| formula | symmetry | system | method | remark | result | measured |
|---|---|---|---|---|---|---|
| Sn$_8$AuCo | C222 | - | DFT-PBEsol | - | formation energy -0.13 eV per atom | - |
| NiCoMo$_2$P$_2$ | P-62m | at p = 3 GPa | DFT-PBE | - | density of states within about 0.4 eV of the Fermi level 0.626 states/eV per atom | - |
| IrSi | P2$_1$3 | - | DFT (r2SCAN) | - | volume 13.3 Å³ per atom | IrSi (Pnma): volume 13.99 Å³/atom (diffraction) |
| 21R-SiC | - | +1.6% (0001) biaxial strain | DFT-PBEsol | - | mean electron effective mass 0.42 electron masses | unstrained SiC (α, wurtzite, P63mc): electron mass 0.6 m_e |
| InB7N8 | Cmm2 | at 4 GPa | GFN1-xTB (tight binding) | - | volume 9.1 Å³ per atom | - |
| Ga2AlAs3 | Cm | - | DFT-PBE | - | hole mass (harmonic mean over directions) 0.129 m_e | - |
| brookite TiO2 | Pbca | +0.5% biaxial strain in the (001) plane | RPBE | - | mean electron effective mass 1.63 electron masses | unstrained TiO2 (anatase, I41/amd): electron mass 1 m_e (single crystal) |
| Co$_2$ZnSe$_4$ | Fd-3m | - | MACE-MPA-0 (machine-learned potential) | - | lowest optical phonon at the zone centre (negative if imaginary) 96.05 cm⁻¹ | - |
| Zn$_2$SeS | P-4m2 | biaxially strained by +2% in the (001) plane, cell otherwise fixed | DFT-PBE | - | lowest optical phonon at the zone centre (negative if imaginary) 71.62 cm⁻¹ | - |
| HAuO$_2$ | Pmn2$_1$ | at p = 10 GPa | TPSS | - | density of states within about 0.2 eV of the Fermi level 0.355 states/eV per atom | - |
| In$_3$P$_2$As | Cm | - | DFT-PBEsol | - | lattice constant a 18.30 Å; lattice constant b 4.210 Å; lattice constant c 8.423 Å; density 5.063 g/cm³; mean distance to the nearest neighbour 2.560 Å; β of the conventional cell 103.3 ° | - |
| α-Si$_3$N$_4$ | - | -0.75% (0001) biaxial strain | SevenNet-0 (machine-learned potential) | - | energy relative to the unstrained cell 1.598 meV/atom; mean in-plane stress, positive in tension -3.339 GPa | - |
| cristobalite-type BPO$_4$ | - | -1% (001) biaxial strain | PET-OMat-S (machine-learned potential) | - | energy relative to the unstrained cell 0.635 meV/atom; mean in-plane stress, positive in tension -0.928 GPa | - |
| HfN | P6$_3$/mmc | - | DFT-PBE | - | resistivity times mean free path, ρλ (in the basal plane) 27.30 10⁻¹⁶ Ω m²; resistivity times mean free path, ρλ (along c) 6.095 10⁻¹⁶ Ω m² | - |
| AlPd$_4$RuI$_2$ | - | ultrathin sheet | DFT-PBE | - | lattice constant a 3.965 Å; mean distance to the nearest neighbour 2.727 Å; height between the outermost atoms 7.691 Å; shortest distance from Ru to its first shell of neighbours 2.692 Å; longest distance from Ru to its first shell of neighbours 2.804 Å | - |
| In$_4$TeSe$_2$S | P3m1 | - | PBE+D3(BJ) | doubtful | density 5.360 g/cm³ | - |
| CdCl2 | - | sheet | DFT (r2SCAN) | - | electron affinity 3.70 eV | - |
| HfTi$_2$CrN$_4$ | Pmmm | - | MACE-MPA-0 (machine-learned potential) | - | volume 9.8 Å³ per atom | - |
| PtPdCo$_2$ | P2$_1$/m | - | MACE-MPA-0 (machine-learned potential) | without LO-TO splitting | highest zone-center phonon frequency 228 cm⁻¹ | - |
| GeSi2O6 | C222 | - | PBEsol+D3(BJ) | - | theoretical band gap 4.28 eV | - |
| SnSe | - | ultrathin sheet, biaxially strained in plane by +2.25% | MACE-MPA-0 (machine-learned potential) | - | energy relative to the unstrained cell 7.177 meV/atom; mean in-plane stress, positive in tension 1.036 N/m | - |
| AgGaO2 | R3m | - | PW91 | doubtful | density of states within about 0.2 eV of the Fermi level 0.218 states/eV per atom | - |
| orthorhombic Cd2Hg2SeSTe2 | Pmm2, no. 25 | biaxially strained by -0.5% in the (001) plane | DFT (LDA) | - | energy relative to the unstrained cell 0.240 meV/atom; mean in-plane stress, positive in tension -0.226 GPa | - |
| Cd$_2$AsI | R3m | - | PET-OMat-S+D3(BJ) (machine-learned potential) | without LO-TO splitting | highest zone-center phonon frequency 207 cm⁻¹ | - |
| Fe$_4$RbCsAs$_4$ | Cmmm | - | PET-OMat-S (machine-learned potential) | - | lowest optical phonon at the zone centre (negative if imaginary) 64.64 cm⁻¹ | - |
| InNbYC | P6$_3$mc | - | DFT (r2SCAN) | - | volume 18.6 Å³ per atom | - |
| PtMnGe | P6$_3$/mmc | FM spin arrangement | DFT-PBE | - | net magnetic moment 1.20 μB per atom | PtMnGe (P-62c): saturation moment per atom 1.1 μB (powder, 1.8 K, SQUID magnetometry) |
| ZrHf$_2$Se$_4$Te$_2$ | P3m1 | - | optB88-vdW | - | theoretical band gap 0.00 eV | - |
| TaLuO$_4$ | Pmn2$_1$ | - | SevenNet-l3i5 (machine-learned potential) | - | bulk modulus 106 GPa | - |
| Sn$_6$S | P-31c | +0.5% (0001) biaxial strain | vdW-DF | - | density of states within about 0.4 eV of the Fermi level 0.505 states/eV per atom | - |
| VTaO$_4$ | Cmmm | biaxially strained by +1.6% in the (001) plane, cell otherwise fixed | DFT-PBE | - | net magnetic moment 0.33 μB per atom | - |
| WCoGe2Si2 | P4/mmm | - | MACE-MPA-0 (machine-learned potential) | - | lowest optical phonon at the zone centre (negative if imaginary) 75.51 cm⁻¹ | - |